## C16 Zr2Ni
DFT-r2SCAN results
formation enthalpy: -0.3 eV/atom
measured: formation enthalpy -93.5 kJ/mol, or -0.323 eV per atom (by direct synthesis calorimetry)

## BeB2O4 [Pm]
DFT-r2SCAN results
formation enthalpy: -2.5 eV/atom

## ordered Cs0.5Na0.5Te [No. 140]
r²SCAN+rVV10 results
formation enthalpy: -0.9 eV/atom

## Hf7Ti5Sb4As2 [No. 71]
DFT-r2SCAN results
formation enthalpy: -0.7 eV/atom